Simulation summary

Ag1 In2 Li1 Po4 [I-4, #82] | HSE06 hybrid DFT | computed band gap Eg: 0.6 eV
La-Pt-Ga compound LaPt3Ga2 [P6/mmm, #191] | r2SCAN meta-GGA | computed band gap Eg: 0.0 eV
Cs2AuSb (cesium gold antimonide) [Cmcm, #63], start: HSE06 | GW (G0W0@HSE06) | computed band gap Eg: 2.2 eV
trirutile Li2TiF6 | HSE06 hybrid DFT | computed band gap Eg: 6.8 eV
Cu1 P1 S3 [C2/m, #12] | HSEsol | computed band gap Eg: 1.7 eV; vs expt.: Cu1 P1 S3 (P42/mnm): band gap = 2.2 eV (298 K, UV-vis diffuse reflectance)
Li2MgO2 (lithium magnesium oxide) [P21/c, #14] | HSE06 hybrid DFT | computed band gap Eg: 5.8 eV
Zn2(OH)4·3H2O [C2, #5] | r2SCAN+rVV10 | computed band gap Eg: 3.4 eV
Ba1 Cu1 F1 Se1 [Cmme, #67] | HSE06 hybrid DFT | computed band gap Eg: 2.9 eV; vs expt.: Ba1 Cu1 F1 Se1 (P4/nmm): band gap = 3.0 eV (optical measurement)